Computed values

[AM05] Sr2TiRuO6 (#123), N replacing O (next to 2 Ru), N doping level: 8.33%: density of states within about 0.4 eV of the Fermi level = 0.155 states/eV per atom
[GGA-PBEsol] anti-NiAs-type niobium mononitride, Ta replacing Nb, Ta doping level: 25%: density of states within about 0.4 eV of the Fermi level = 0.200 states/eV per atom
[GGA-PBE] MoSi2C3 (P3m1), neutral Si-on-C antisite (next to 3 Mo and 1 Si), 24-atom cell: density of states within about 0.4 eV of the Fermi level = 0.338 states/eV per atom
[r²SCAN] CoNiPt2 (I4/mmm): density of states within about 0.4 eV of the Fermi level = 0.939 states/eV per atom, spin polarisation near the Fermi level = -66.87 %, largest spin moment on one atom = 2.283 μB
[r²SCAN] nickel monoaluminide (NiAl) (#166): density of states within about 0.4 eV of the Fermi level = 0.473 states/eV per atom
[GGA-PBE] filled skutterudite LaOs4P12 (Im-3), As substituting for P, 1 in 24 (remark: doubtful): density of states within about 0.4 eV of the Fermi level = 0.237 states/eV per atom
[LDA] B2 MgRh, neutral B interstitial defect, 32-atom simulation cell: density of states within about 0.4 eV of the Fermi level = 0.556 states/eV per atom
[GGA-PBEsol] HfZrTi2Si8 (C222), neutral Ti vacancy, 36-atom cell: density of states within about 0.4 eV of the Fermi level = 0.390 states/eV per atom
[GGA-PBE] SnGe3 (P3m1), Sb substituting for Sn, 25% Sb (remark: doubtful): density of states within about 0.4 eV of the Fermi level = 0.231 states/eV per atom
[r²SCAN+D3(BJ)-ATM] HfTh3Pd12 (#164), neutral H interstitial defect, 32-atom simulation cell: density of states within about 0.4 eV of the Fermi level = 0.229 states/eV per atom
[GGA-PBEsol] MoSiC2 (P-4m2), B substituting for C, 25% B: density of states within about 0.4 eV of the Fermi level = 0.571 states/eV per atom
[GGA-PBEsol] copper (Cu) (#225): density of states within about 0.4 eV of the Fermi level = 0.292 states/eV per atom
[LDA] TiSSe (#156): density of states within about 0.4 eV of the Fermi level = 0.280 states/eV per atom
[GGA-PBEsol] Hf2AuAl3 (#166), Zr replacing Hf, Zr doping level: 25%: density of states within about 0.4 eV of the Fermi level = 0.634 states/eV per atom
[AM05] SnCuPF (P4/mmm): density of states within about 0.4 eV of the Fermi level = 0.142 states/eV per atom, shear modulus (Hill average) = 38.92 GPa, Young's modulus (Hill average) = 100.0 GPa, elastic constant C11 = 107.5 GPa, elastic constant C12 = 45.97 GPa, elastic constant C13 = 36.22 GPa
[LDA] InAl5As6 (#164): density of states within about 0.4 eV of the Fermi level = 0.262 states/eV per atom
[GGA-PBEsol] AgAl (#156), Zn replacing Al (site 3 of 4), Zn doping level: 6.25%: density of states within about 0.4 eV of the Fermi level = 0.315 states/eV per atom
[PBE+D3(BJ)] NbMoS4 (#187), Ta replacing Nb, +3% (0001) epitaxial strain, dopant fraction 1/4: density of states within about 0.4 eV of the Fermi level = 0.357 states/eV per atom
[rSCAN] Co (Fm-3m): density of states within about 0.4 eV of the Fermi level = 0.752 states/eV per atom, spin polarisation near the Fermi level = -66.42 %, largest spin moment on one atom = 1.862 μB [expt.: Co (cubic close-packed (fcc), nanocrystalline, Fm-3m): ordered moment = 1.8 μB (film, 21.6 nm, for Co, 300 K, SQUID magnetometry)]
[r²SCAN] Mn3AlC (#221), B replacing C, B doping level: 25%: density of states within about 0.4 eV of the Fermi level = 0.679 states/eV per atom, spin polarisation near the Fermi level = -33.06 %, net spin moment of the cell = 26.77 μB, largest spin moment on one atom = 2.420 μB
[revTPSS] manganese diboride (MnB2) (#191), neutral missing B atom, 24-atom simulation cell: density of states within about 0.4 eV of the Fermi level = 0.300 states/eV per atom, net spin moment of the cell = 0.000 μB, largest spin moment on one atom = 2.179 μB
[GGA-PBEsol] Mo2SeTe3 (#6): density of states within about 0.4 eV of the Fermi level = 0.374 states/eV per atom
[GGA-PBE] Hf3Zr5N8 (#187), Ti replacing Hf (site 2 of 2), Ti doping level: 16.7%: density of states within about 0.4 eV of the Fermi level = 0.256 states/eV per atom
[GGA-PBE] Ta3Nb2VC3 (#156): density of states within about 0.4 eV of the Fermi level = 0.421 states/eV per atom